Computed values

compound, space group, case, functional, remark, result, experimental value
Sc2ZrPb3B4, P-6m2, -, r²SCAN, -, magnetic moment 0.00 Bohr magnetons per atom, -
Cu3Al5As2Se6, I-43m, -, HSE06, -, computed smallest valence-to-conduction band separation at the same k-point 2.36 eV, -
NiCuAl3, P3m1, -, r²SCAN, -, volume 14.0 Å^3/atom, -
Mg3Zn7Te2O16, C2221, Li on Zn's site, "the study of a defect (r2SCAN, against HSE06's band edges, with one trapped carrier's self-interaction removed)", -, mid-gap defect formation energy in the most favourable chemical-potential limit 0.87 eV, -
Ti7NbN8, Fm-3m, (100) surface, r²SCAN, "on the TiN side of (100), with the saddle 0.35 eV below the gas", DFT-r2SCAN reaction barrier for H2O dissociation starting from the free molecule and clean surface 0.00 eV, -
PbThO4, P2_1/c, -, r2SCAN+rVV10, -, formation enthalpy -2.58 eV/atom, -
LuScP2, P4/mmm, -, r²SCAN, -, K_0 97 GPa, -
Be4Se3S, P-43m, As at the Se position, "the study of a defect (r2SCAN, against HSE06's band edges, with one trapped carrier's self-interaction removed)", -, mid-gap defect formation energy in the most favourable chemical-potential limit 0.69 eV, -
rubidium lead trichloride (RbPbCl3), Pnma, "ion: Cl, by: vacancy, directions: 3", "PBEsol (on a learned potential's structures, which DFT didn't relax again where its forces were small, with any size correction from that potential's own relaxations)", -, 3D Cl vacancy migration barrier 0.25 eV, -
scheelite-type calcium molybdenum oxide, I4_1/a, -, HSE06, -, computed smallest valence-to-conduction band separation at the same k-point 4.88 eV, "band gap 4.76 eV (single crystal, optical absorption edge)"
Zn3BeSe4, P-43m, -, HSE06, -, computed bandgap energy 2.99 eV, -
MoSi14PN32, P1, -, r²SCAN, -, formation enthalpy -0.47 eV/atom, -